- Cl4 Ti1 [P2/c]: GLLB-SC (remark: doubtful) m$_e$* 4.37 m₀
- Pt3 Se8 Ta2 [Pbam], (001) biaxial strain, ε = -3%: PBE0@PBE computed band gap 1.77 eV
- zinc-blende AlAs [F-43m], at 2 GPa: GFN1-xTB (tight binding) mean atomic volume 21.1 Å³ per atom [observed: AlAs (F-43m) at ambient pressure: volume = 22.67 Å³/atom (diffraction)]
- Cl2 In1 P2 V1 [Pm]: revPBE net magnetic moment μ 0.33 Bohr magnetons per atom
- WC-type NbN: DFT (PBE) a-axis lattice constant 2.954 Å, c-axis lattice parameter 2.875 Å, mass per unit volume 8.169 g/cc, average nearest-neighbor distance 2.231 Å, shortest Nb nearest-neighbor distance 2.231 Å [observed: a = 2.95 Å (WC type, Nb-rich limit of homogeneity range); NbN (NaCl type, Fm-3m): density = 8.4 g/cm³]
- famatinite Ga$_{0.75}$Al$_{0.25}$As, (100) biaxial strain, ε = +1.5%: DFT (PBEsol) (remark: without LO-TO splitting) highest phonon wavenumber at q = 0 (without LO–TO splitting) 349 cm^-1
- cubic CoZrF$_6$ [Fm$\bar{3}$m]: HSE03 net magnetic moment μ 0.38 Bohr magnetons per atom
- tetragonal BiOBr, +1.5% axial strain along [100] at fixed cross-section: optB88-vdW computed band gap 2.07 eV [observed: unstrained BiOBr (P4/nmm): band gap = 2.75 eV]
- In2GaAs2Sb [Cm], -0.8% biaxial strain in the (100) plane: r2SCAN meta-GGA mean atomic volume 28.2 Å³ per atom
- BaSiO3 [Amm2]: HSE06@PBE computed band gap 4.96 eV
- antiperovskite Ca$_3$PbO, uniaxially strained by +1% along [110]: r2SCAN meta-GGA (remark: without LO-TO splitting) highest phonon wavenumber at q = 0 (without LO–TO splitting) 298 cm^-1
- SrCaHf2O6 [P4/mmm]: DFT (PBEsol) mass per unit volume 7.075 g/cc, average nearest-neighbor distance 2.206 Å, a-axis lattice constant 4.085 Å, c-axis lattice parameter 8.168 Å, mean bond length between the Hf site and its 6 nearest neighbours 2.042 Å